With DFT (PBEsol), we obtain for RbLiI2 in Cmcm a formation energy of -1.51 eV/atom. With hybrid DFT (HSE06), we obtain for HfCdAu2Se2Te2 in Fmm2, orthorhombic a calculated band gap of 1.11 eV. With hybrid DFT (HSE06), we obtain for Sn7Se5Te2 in R-3m, rhombohedral ([11-20]–[0001] shear strain: +4.5%) an energy relative to the unstrained cell of 8.690 meV/atom and a shear stress of 2.150 GPa. Calculations on ordered Zr0.75Ti0.25Si in Pm, monoclinic with r2SCAN+SOC yield a volume of 17.0 Å³/atom. Calculations on Ca3SiO in Imma, orthorhombic (-1.2% uniaxial strain parallel to [010]) with hybrid DFT (HSE06) yield a volume of 20.7 Å³/atom. In the lab, unstrained Ca3SiO (Pnma) shows a volume of 20.98 Å³/atom (diffraction). With DFT (PBEsol), we obtain for Sr2H2BrI in P4mm, tetragonal an elastic Debye temperature of 232.6 K. Calculations on chalcopyrite AlCuTe2 with DFT (r2SCAN) yield an elastic constant C44 of 36.94 GPa, a highest zone-centre vibration of the computed cell of 320.4 cm⁻¹, a Poisson's ratio (Hill average) of 0.300, a longitudinal speed of sound in a polycrystal of 4.272 km/s, a transverse speed of sound in a polycrystal of 2.283 km/s and an elastic Debye temperature of 251.8 K. Experimentally, it has a Debye temperature of 303 K (chalcopyrite). With HISS, we obtain for ordered Hg0.2Mg0.8S0.4Te0.6 in R3m, rhombohedral a calculated band gap of 1.46 eV. With DFT (r2SCAN), we obtain for CdRbSbF6 in P312, trigonal a formation energy of -2.52 eV/atom. With mBJ, we obtain for SrPbF4 in R-3m a hole mass (harmonic mean over directions) of 4.657 m_e. With hybrid DFT (HSE06), we obtain for RbCdIrBr4Cl2 in C2 a mean distance from Cl to its 2 nearest neighbours of 2.512 Å and a mean distance from Br to its 2 nearest neighbours of 2.633 Å. Calculations on ordered ZrSe0.25S0.75 in I4mm, tetragonal with DFT (r2SCAN) yield a formation energy of -1.60 eV/atom. With PET-OMAD-S (machine-learned potential), we obtain for ordered Mg0.5Cd0.5S in I4_1/amd, tetragonal a volume of 18.7 Å³/atom. With AM05+SOC, we obtain for L12 TiCo3 in Pm-3m a magnetic moment of 0.67 μB/atom. Calculations on Sn2MgFe3 in P6/mmm, hexagonal with hybrid DFT (HSE06) (remark: doubtful; without LO-TO splitting) yield a highest zone-center phonon of 318 cm-1. With AFQMC, we obtain for ordered Cd0.5Zn0.5O in P-4m2, tetragonal a cohesive energy of 3.396 eV/atom. Calculations on Sn3As4 in P-43m, cubic with DFT (PBEsol) yield a calculated band gap of 0.46 eV. With vdW-DF3-opt1, we obtain for AgZnScY in F-43m, cubic a lowest optical phonon at the zone centre (negative if imaginary) of 84.19 cm⁻¹. Calculations on In2ScYN4 in P4mm, tetragonal (-3% uniaxial strain parallel to [001]) with PBEsol on HSE06 bands + spin-orbit coupling yield a hole mobility at 300 K (mean over directions) of 50.88 cm²/(V s) and a hole mobility at 300 K (across the stress, on average) of 35.44 cm²/(V s). With DFT (PBEsol), we obtain for Li2AgPS4 in I-42m, tetragonal ([100]–[001] shear strain: +4.5%) an energy relative to the unstrained cell of 1.825 meV/atom and a shear stress of 0.677 GPa. Calculations on Fe2LiIO6 in R3, rhombohedral with LDA+U yield a magnetic moment of 0.00 μB/atom. Calculations on AcCsSSe in R3m, rhombohedral with DFT (PBEsol) yield an elastic constant C33 of 54.60 GPa, an elastic constant C44 of 11.09 GPa, a Poisson's ratio (Hill average) of 0.295, a longitudinal speed of sound in a polycrystal of 3.088 km/s, a transverse speed of sound in a polycrystal of 1.664 km/s and an elastic Debye temperature of 168.2 K. With PET-OMat-S (machine-learned potential), we obtain for ScPd2Cu in P4/mmm (remark: without LO-TO splitting) a highest zone-center phonon of 220 cm-1. Calculations on KNa2PS4 in I-42m, tetragonal with PET-OMat-S (machine-learned potential) yield an elastic constant C44 of 12.15 GPa, a Poisson's ratio (Hill average) of 0.331, a longitudinal speed of sound in a polycrystal of 4.195 km/s, a transverse speed of sound in a polycrystal of 2.110 km/s and an elastic Debye temperature of 238.5 K. With MGGAC, we obtain for MgTiF6 in Fm-3m (remark: doubtful) an electron effective mass of 6.47 m_e. With hybrid DFT (HSE06), we obtain for MnGe in P6/mmm (on the lattice of MnSn) a calculated band gap of 0.00 eV. In experiments on unstrained MnGe (P213), the band gap is 0 eV (a metal, no gap). With DFT (PBEsol), we obtain for PdRhBa2 in R3m, rhombohedral (+2.25% axial strain along [1-100] at fixed cross-section) (remark: without LO-TO splitting) a highest zone-center phonon of 206 cm-1. Calculations on ordered Hg0.4Zn0.6S0.2Te0.8 in R3m, rhombohedral with Stillinger-Weber (force field) (remark: without LO-TO splitting) yield a highest zone-center phonon of 390 cm-1. With OFR2, we obtain for Pb2RuBaO6 in R-3, rhombohedral a formation energy of -1.47 eV/atom. With DFT (PBEsol), we obtain for AlCrBi2O6 in R3, rhombohedral (keeping the Bi2CrGaO6 lattice) a lowest optical phonon at the zone centre (negative if imaginary) of 76.58 cm⁻¹. With DFT (r2SCAN), we obtain for AuLi2NaI4 in I-42m, tetragonal (keeping the NaLi2AgI4 lattice) a calculated smallest direct gap of 2.803 eV. With DFT (PBEsol), we obtain for SnAgSr2 in C2, monoclinic a calculated band gap of 0.00 eV.